| Compound | Symmetry | Functional | Result | experiment |
|---|---|---|---|---|
| ScTi4Cu | P4/mmm | DFT (PBEsol) | C33 138.1 GPa; C44 57.52 GPa; unscreened plasma energy averaged over polarisation directions 3.030 eV; ab-plane unscreened plasma frequency 3.232 eV; ω_p ∥ c 2.582 eV; bulk resistivity × MFP, directional mean 14.19 10⁻¹⁶ Ω m² | - |
| WC-type MoP | - | r2SCAN meta-GGA | C33 513.4 GPa; C44 173.9 GPa; Poisson's ratio (Voigt–Reuss–Hill average) 0.239; speed of sound (longitudinal, polycrystalline) 7.613 km/s; shear sound speed (polycrystalline) 4.460 km/s; Debye temperature from elastic wave velocities 604.7 K | Debye temperature 573 K (hexagonal WC-type, single crystal, calorimetric, specific heat) |
| LaRu2Si2N | No. 139 | HSE06 hybrid DFT | C33 280.9 GPa; C44 67.59 GPa; Poisson's ratio (Voigt–Reuss–Hill average) 0.331; speed of sound (longitudinal, polycrystalline) 6.298 km/s; shear sound speed (polycrystalline) 3.164 km/s; Debye temperature from elastic wave velocities 420.7 K | - |
| Ti6P | No. 162 | HSE06 hybrid DFT | C33 200.2 GPa; C44 75.49 GPa; Poisson's ratio (Voigt–Reuss–Hill average) 0.244; speed of sound (longitudinal, polycrystalline) 7.075 km/s; shear sound speed (polycrystalline) 4.118 km/s; Debye temperature from elastic wave velocities 524.3 K | - |
| CaAl2SnO6 | R3 | DFT (PBEsol) | C33 252.2 GPa; C44 86.03 GPa; Poisson's ratio (Voigt–Reuss–Hill average) 0.260; speed of sound (longitudinal, polycrystalline) 7.707 km/s; shear sound speed (polycrystalline) 4.389 km/s; Debye temperature from elastic wave velocities 667.6 K | - |
| ordered Hf0.5Zr0.5RuBi | No. 115 | DFT (PBEsol) | C33 211.1 GPa; C44 29.36 GPa; Poisson's ratio (Voigt–Reuss–Hill average) 0.375; speed of sound (longitudinal, polycrystalline) 4.062 km/s; shear sound speed (polycrystalline) 1.818 km/s; Debye temperature from elastic wave velocities 219.4 K | - |
| MoGe2C3 | No. 156 | HSE06 hybrid DFT | C33 445.5 GPa; C44 97.72 GPa; Poisson's ratio (Voigt–Reuss–Hill average) 0.255; speed of sound (longitudinal, polycrystalline) 7.644 km/s; shear sound speed (polycrystalline) 4.382 km/s; Debye temperature from elastic wave velocities 630.1 K | - |
| TaW5Rh2 | No. 115 | DFT (PBEsol) | C33 552.0 GPa; C44 83.39 GPa; Poisson's ratio (Voigt–Reuss–Hill average) 0.318; speed of sound (longitudinal, polycrystalline) 5.147 km/s; shear sound speed (polycrystalline) 2.658 km/s; Debye temperature from elastic wave velocities 355.6 K | - |
| Ta2NbN3 | No. 194 | DFT (PBEsol) | C33 831.8 GPa; C44 288.7 GPa; Poisson's ratio (Voigt–Reuss–Hill average) 0.243; speed of sound (longitudinal, polycrystalline) 6.970 km/s; shear sound speed (polycrystalline) 4.058 km/s; Debye temperature from elastic wave velocities 610.0 K | - |
| LaAuZnGa2 | No. 119 | DFT (PBEsol) | C33 143.9 GPa; C44 45.89 GPa; unscreened plasma energy averaged over polarisation directions 5.395 eV; ab-plane unscreened plasma frequency 5.119 eV; ω_p ∥ c 5.907 eV; bulk resistivity × MFP, directional mean 13.87 10⁻¹⁶ Ω m² | - |
| Pt3Cu2 | No. 164 | HSE06 hybrid DFT | C33 289.9 GPa; C44 42.48 GPa; Poisson's ratio (Voigt–Reuss–Hill average) 0.347; speed of sound (longitudinal, polycrystalline) 4.309 km/s; shear sound speed (polycrystalline) 2.083 km/s; Debye temperature from elastic wave velocities 288.9 K | - |
| Nb5Ni | No. 123 | HSE06 hybrid DFT | C33 264.8 GPa; C44 19.22 GPa; Poisson's ratio (Voigt–Reuss–Hill average) 0.429; speed of sound (longitudinal, polycrystalline) 5.073 km/s; shear sound speed (polycrystalline) 1.784 km/s; Debye temperature from elastic wave velocities 236.5 K | - |
| ordered Sn0.8Ge0.2Te | No. 79 | DFT (PBEsol) | C33 112.3 GPa; C44 11.98 GPa; Poisson's ratio (Voigt–Reuss–Hill average) 0.240; speed of sound (longitudinal, polycrystalline) 3.503 km/s; shear sound speed (polycrystalline) 2.048 km/s; Debye temperature from elastic wave velocities 217.2 K | Sn0.8Ge0.2Te (alloy, NaCl type, Fm-3m): Debye temperature 130 K (powder, effective value for Sn atoms, cubic phase, p-type, Mössbauer recoilless fraction) |
| NbMoRu | No. 129 | DFT (PBEsol) | C33 360.8 GPa; C44 70.23 GPa; unscreened plasma energy averaged over polarisation directions 4.608 eV; ab-plane unscreened plasma frequency 4.753 eV; ω_p ∥ c 4.304 eV; bulk resistivity × MFP, directional mean 10.71 10⁻¹⁶ Ω m² | - |
| Tl2SnSTe2 | P3m1 | HSE06 hybrid DFT | C33 15.04 GPa; C44 4.83 GPa; Poisson's ratio (Voigt–Reuss–Hill average) 0.392; speed of sound (longitudinal, polycrystalline) 1.874 km/s; shear sound speed (polycrystalline) 0.789 km/s; Debye temperature from elastic wave velocities 85.00 K | - |
| ScAl2N3 | No. 119 | BEEF-vdW | C33 241.2 GPa; C44 83.93 GPa; Poisson's ratio (Voigt–Reuss–Hill average) 0.311; speed of sound (longitudinal, polycrystalline) 9.077 km/s; shear sound speed (polycrystalline) 4.753 km/s; Debye temperature from elastic wave velocities 692.4 K | - |
| Hf2MnRh | P4/mmm | r2SCAN meta-GGA | C33 350.7 GPa; C44 71.40 GPa; Poisson's ratio (Voigt–Reuss–Hill average) 0.300; speed of sound (longitudinal, polycrystalline) 4.809 km/s; shear sound speed (polycrystalline) 2.571 km/s; Debye temperature from elastic wave velocities 338.0 K | - |
| LaCu2Ga3 | No. 191 | DFT (PBEsol) | C33 181.2 GPa; C44 66.74 GPa; Poisson's ratio (Voigt–Reuss–Hill average) 0.282; speed of sound (longitudinal, polycrystalline) 4.627 km/s; shear sound speed (polycrystalline) 2.548 km/s; Debye temperature from elastic wave velocities 329.5 K | - |
| Cu2TeI6 | R-3 | HSE06+D3(BJ) | C33 27.24 GPa; C44 7.67 GPa; maximum phonon frequency at Γ (simulation cell) 179.1 cm-1; Poisson's ratio (Voigt–Reuss–Hill average) 0.276 | - |
| Ru2CuAl3 | No. 156 | DFT (PBEsol) | C33 347.9 GPa; C44 74.96 GPa; unscreened plasma energy averaged over polarisation directions 3.421 eV; ab-plane unscreened plasma frequency 4.104 eV; ω_p ∥ c 1.193 eV; bulk resistivity × MFP, directional mean 16.33 10⁻¹⁶ Ω m² | - |
| SrTiPt2In | I-4m2 | DFT (PBEsol) | C33 182.7 GPa; C44 20.26 GPa; Poisson's ratio (Voigt–Reuss–Hill average) 0.405; speed of sound (longitudinal, polycrystalline) 3.680 km/s; shear sound speed (polycrystalline) 1.469 km/s; Debye temperature from elastic wave velocities 179.1 K | - |
| ordered W0.5Mo0.5Pd2 | No. 123 | DFT (PBEsol) | C33 354.7 GPa; C44 126.5 GPa; unscreened plasma energy averaged over polarisation directions 6.814 eV; ab-plane unscreened plasma frequency 7.386 eV; ω_p ∥ c 5.493 eV; bulk resistivity × MFP, directional mean 6.511 10⁻¹⁶ Ω m² | - |
| ordered KLiS0.5Se0.5 | No. 99 | DFT (PBEsol) | C33 42.79 GPa; C44 15.05 GPa; Poisson's ratio (Voigt–Reuss–Hill average) 0.240; speed of sound (longitudinal, polycrystalline) 4.535 km/s; shear sound speed (polycrystalline) 2.652 km/s; Debye temperature from elastic wave velocities 311.0 K | - |
| W2InSi3 | No. 99 | DFT (PBEsol) | C33 285.4 GPa; C44 164.6 GPa; unscreened plasma energy averaged over polarisation directions 2.978 eV; ab-plane unscreened plasma frequency 3.602 eV; ω_p ∥ c 0.807 eV; bulk resistivity × MFP, directional mean 21.49 10⁻¹⁶ Ω m² | - |
| Y2ScAl6 | No. 191 | DFT (PBEsol) | C33 106.2 GPa; C44 78.00 GPa; Poisson's ratio (Voigt–Reuss–Hill average) 0.192; speed of sound (longitudinal, polycrystalline) 6.789 km/s; shear sound speed (polycrystalline) 4.193 km/s; Debye temperature from elastic wave velocities 510.3 K | - |
| HgAlSF | No. 156 | rVV10 | C33 25.02 GPa; C44 3.89 GPa; Poisson's ratio (Voigt–Reuss–Hill average) 0.295 | - |
| Sc2ZrN3 | No. 164 | DFT (PBEsol) | C33 449.8 GPa; C44 177.1 GPa; unscreened plasma energy averaged over polarisation directions 5.000 eV; ab-plane unscreened plasma frequency 5.506 eV; bulk resistivity × MFP, directional mean 15.88 10⁻¹⁶ Ω m²; in-plane ρ_0 × λ (⊥ c) 13.29 10⁻¹⁶ Ω m² | - |
| Hf4RuCo | No. 97 | DFT (PBEsol) | C33 233.6 GPa; C44 34.37 GPa; Poisson's ratio (Voigt–Reuss–Hill average) 0.383 | - |
| ordered Sc0.6Al0.4N | No. 139 | r2SCAN meta-GGA | C33 408.6 GPa; C44 202.8 GPa; Poisson's ratio (Voigt–Reuss–Hill average) 0.190; speed of sound (longitudinal, polycrystalline) 10.48 km/s; shear sound speed (polycrystalline) 6.489 km/s; Debye temperature from elastic wave velocities 977.5 K | - |
| CdTlAs3O6 | No. 146 | DFT (PBEsol) | C33 42.76 GPa; C44 12.51 GPa; Poisson's ratio (Voigt–Reuss–Hill average) 0.315; speed of sound (longitudinal, polycrystalline) 2.809 km/s; shear sound speed (polycrystalline) 1.460 km/s; Debye temperature from elastic wave velocities 181.1 K | - |
| NaAgPtF6 | No. 149 | DFT (PBEsol) | C33 23.89 GPa; C44 6.10 GPa; Poisson's ratio (Voigt–Reuss–Hill average) 0.366; speed of sound (longitudinal, polycrystalline) 2.633 km/s; shear sound speed (polycrystalline) 1.212 km/s; Debye temperature from elastic wave velocities 163.7 K | - |
| ordered AlP0.75As0.25 | No. 166 | HSE06 hybrid DFT | C33 187.7 GPa; C44 65.54 GPa; Poisson's ratio (Voigt–Reuss–Hill average) 0.249; speed of sound (longitudinal, polycrystalline) 7.459 km/s; shear sound speed (polycrystalline) 4.311 km/s; Debye temperature from elastic wave velocities 560.0 K | - |